Computed values

Formula	Symmetry	Case	Method	Remark	Result	expt.
CuAg3I4	P-43m	-	GFN1-xTB (tight binding)	-	hole mass (harmonic mean over directions) 0.709 m_e; shear modulus (Hill average) 10.81 GPa; Young's modulus (Hill average) 30.03 GPa; highest zone-centre vibration of the computed cell 172.4 cm⁻¹; energy of mixing from CuI and AgI in the F-43m structure -8.190 meV/atom; Poisson's ratio (Hill average) 0.389	-
MgZnO2	P-4m2	-	SCAN	-	hole mass (harmonic mean over directions) 0.907 m_e	-
zinc-blende BeSe	-	-	PW91	-	hole mass (harmonic mean over directions) 0.360 m_e	-
ordered Sc0.5In0.5N	R-3m	-	vdW-DF2	doubtful	hole mass (harmonic mean over directions) 0.463 m_e	-
YScGaN3	P3m1	in the unit cell of YScInN3	LAK	-	hole mass (harmonic mean over directions) 0.657 m_e	-
NaSbF6	Fm-3m	-1.5% uniaxial strain along [111]	r2SCAN	doubtful	hole mass (harmonic mean over directions) 4.809 m_e; uniaxial stress, positive in tension -0.169 GPa	-
BaPbW2O8	I-4	-	LDA	-	hole mass (harmonic mean over directions) 2.189 m_e; shear modulus (Hill average) 25.33 GPa; Young's modulus (Hill average) 68.60 GPa; highest zone-centre vibration of the computed cell 918.5 cm⁻¹; energy of mixing from PbWO4 and BaWO4 in the I41/a structure 6.339 meV/atom; Poisson's ratio (Hill average) 0.354	-
Na4HCl3	Pm-3m	-	PBEsol	doubtful	hole mass (harmonic mean over directions) 4.128 m_e	-
zinc-blende ZnSe	-	+2% strain along [001], no Poisson relaxation	WC	-	hole mass (harmonic mean over directions) 0.202 m_e; energy relative to the unstrained cell 1.476 meV/atom; uniaxial stress, positive in tension 1.703 GPa	unstrained ZnSe (zincblende, F-43m): hole mass = 0.6 m_e (300 K)
zinc-blende BP	F-43m	at 8 gigapascals	GFN1-xTB (tight binding)	-	hole mass (harmonic mean over directions) 0.242 m_e	-
Na2Te	Fm-3m	-	PBEsol	-	hole mass (harmonic mean over directions) 0.617 m_e; shear modulus (Hill average) 11.56 GPa; Young's modulus (Hill average) 29.12 GPa; elastic constant C11 34.35 GPa; elastic constant C12 13.13 GPa	-
CaZn2P2	P-3m1	-3% strain along [0001], no Poisson relaxation	RPBE+D3	-	hole mass (harmonic mean over directions) 0.261 m_e; energy relative to the unstrained cell 6.439 meV/atom; uniaxial stress, positive in tension -3.517 GPa	-
ZrSiC2	R3m	-	LDA	-	hole mass (harmonic mean over directions) 0.793 m_e	-
CaMg2Bi2	P-3m1	-	PBEsol	-	hole mass (harmonic mean over directions) 0.092 m_e; shear modulus (Hill average) 24.00 GPa; Young's modulus (Hill average) 59.56 GPa; elastic constant C11 72.72 GPa; elastic constant C12 26.33 GPa	hole mass = 0.46 m_e (single crystal, density-of-states mass from room-temperature Seebeck and Hall data)
LiO3Br	R3m	-	PBE	-	hole mass (harmonic mean over directions) 2.164 m_e; elastic constant C11 48.16 GPa; elastic constant C12 26.19 GPa; elastic constant C13 -4.24 GPa; elastic constant C33 20.02 GPa	-
ordered Mg0.5Zn0.5Te	P-4m2	+1% (001) biaxial strain, out-of-plane dimension fixed	PBE+D3	-	hole mass (harmonic mean over directions) 0.267 m_e; energy relative to the unstrained cell 1.726 meV/atom; mean in-plane stress, positive in tension 0.858 GPa	-